Calculated properties

1. Au [P6/mmm, #191]: GGA-PBEsol average volume per atom 18.6 A^3/atom [experimental value: Au (Fm-3m): volume = 16.88 Å³/atom (293 K, diffraction)]
2. Cu2InGaO4 [R-3m, #166], m/n superlattice, m = 1, n = 1: SevenNet-0 (machine-learned potential) average volume per atom 12.8 A^3/atom
3. InBiV2O8 [P2/c], 2 + 2 superlattice: r²SCAN average volume per atom 11.8 A^3/atom
4. Cr2C [I4/mcm, #140]: GGA-PBEsol average volume per atom 8.7 A^3/atom